Within r2SCAN, O12Re3Ru [P321] is found to have a computed direct gap E_g^dir of 0.65 eV.
H7Mg2Mn [C2/c] was studied in PBE, where its heat of formation equals -0.19 eV/atom.
Within r2SCAN, K2MnO6W [Fm-3m] is found to have a computed direct gap E_g^dir of 1.11 eV.
BiCaHg [P6_3mc] was studied in r2SCAN, where its heat of formation equals -0.54 eV/atom.
Au3Bi2K3 [P-3m1] was studied in r2SCAN+rVV10, where its total magnetic moment per atom equals 0.00 μB per atom.
Within r2SCAN, CrN2Sc [R-3m] is found to have a mass per unit volume of 5.20 g cm⁻³, a decomposition energy ΔE_d (compound minus competing phases) of -22 meV/atom and a cohesive energy (E_coh) of 5.82 eV/atom.
Within r2SCAN+rVV10, LiMnNaS2 [P3m1] is found to have a mass per unit volume of 2.66 g cm⁻³, a decomposition energy ΔE_d (compound minus competing phases) of -18 meV/atom and a cohesive energy (E_coh) of 3.80 eV/atom.
Within r2SCAN, Bi2S11 [P-1] is found to have a heat of formation of -0.13 eV/atom.
Cd5K2Mn3P6 [R3m] was studied in r2SCAN+rVV10, where its heat of formation equals -0.38 eV/atom.
Ir3V [I4/mmm] was studied in PBE, where its incompressibility equals 318 GPa.
Cs2S3Ti [C2/m] was studied in r2SCAN+rVV10, where its mass per unit volume equals 3.30 g cm⁻³, its decomposition energy ΔE_d (compound minus competing phases) equals 32 meV/atom and its cohesive energy (E_coh) equals 4.25 eV/atom.
Within r2SCAN, Ru2TiZn [Fm-3m] is found to have a mass per unit volume of 9.45 g cm⁻³, a decomposition energy ΔE_d (compound minus competing phases) of 102 meV/atom, a cohesive energy (E_coh) of 5.06 eV/atom and a total DOS at the Fermi energy of 1.35 per eV per atom.
Within r2SCAN, NbSe4V [P-6m2] is found to have a total magnetic moment per atom of 0.32 μB per atom.
Within r2SCAN, ordered FeTe1.5Se0.5 [R-3] is found to have a computed band gap of 0.00 eV.
B2CPrPt2 [I4/mmm] was studied in r2SCAN+rVV10, where its mass per unit volume equals 11.78 g cm⁻³, its decomposition energy ΔE_d (compound minus competing phases) equals 5 meV/atom and its total DOS at the Fermi energy equals 0.35 per eV per atom.
Within r2SCAN, CaGaNi5Si2 [Cmcm] is found to have a total magnetic moment per atom of 0.00 μB per atom.
Within r2SCAN, Na3Sc3Te2Se4 [R3m] is found to have a mass per unit volume of 4.29 g cm⁻³, a decomposition energy ΔE_d (compound minus competing phases) of 22 meV/atom and a cohesive energy (E_coh) of 4.18 eV/atom.
Within r2SCAN+rVV10, F6NbTl [R-3] is found to have a shear modulus of 12 GPa and a Young modulus of 30 GPa.
CaPt [P6_3/mmc] was studied in PBE, where its total magnetic moment per atom equals 0.00 μB per atom.
Mn2Pa3 [P-1] was studied in r2SCAN, where its heat of formation equals 0.13 eV/atom.
Within PBE, Cl2Pd [R-3] is found to have a total magnetic moment per atom of 0.00 μB per atom.
Within r2SCAN, CuFeO5Tl2 [P-6m2] is found to have a heat of formation of -0.96 eV/atom.
Within PBE, double perovskite CrFeLa2O6 [R-3] is found to have a total magnetic moment per atom of 0.20 μB per atom.
Ba4CrSe5 [P4/nmm] was studied in r2SCAN+rVV10, where its mean atomic volume equals 32.8 Å³/atom.
Cs2F6MnV [Fm-3m] was studied in r2SCAN+U, where its heat of formation equals -3.03 eV/atom.
Within r2SCAN, Mn2VSn [Fm-3m] is found to have a maximum atomic magnetic moment μ_max of 3.71 μB, a saturation magnetisation μ_0M_s of 0.91 T and an unsigned degree of spin polarisation at E_F of 81 %.
CuFeO2 [I-42d] was studied in r2SCAN, where its mean atomic volume equals 11.6 Å³/atom. As measured, CuFeO2 (R-3m) has a volume of 11.41 Å³/atom (diffraction).
Within r2SCAN, AgGaI4 [I-4] is found to have a mass per unit volume of 4.60 g cm⁻³, a decomposition energy ΔE_d (compound minus competing phases) of -33 meV/atom and a cohesive energy (E_coh) of 2.31 eV/atom.
Within r2SCAN+rVV10, FLuO2Pb [Pnma] is found to have a mass per unit volume of 9.06 g cm⁻³, a decomposition energy ΔE_d (compound minus competing phases) of 40 meV/atom and a cohesive energy (E_coh) of 5.84 eV/atom.
NpIn3 [Pm-3m] was studied in r2SCAN, where its mass per unit volume equals 9.68 g cm⁻³ and its decomposition energy ΔE_d (compound minus competing phases) equals -93 meV/atom.
Within HSE06, CsI3Lu [P6_3/mmc] is found to have a heat of formation of -1.43 eV/atom.
Co2CuGe2 [Pmma] was studied in r2SCAN, where its mean atomic volume equals 12.6 Å³/atom.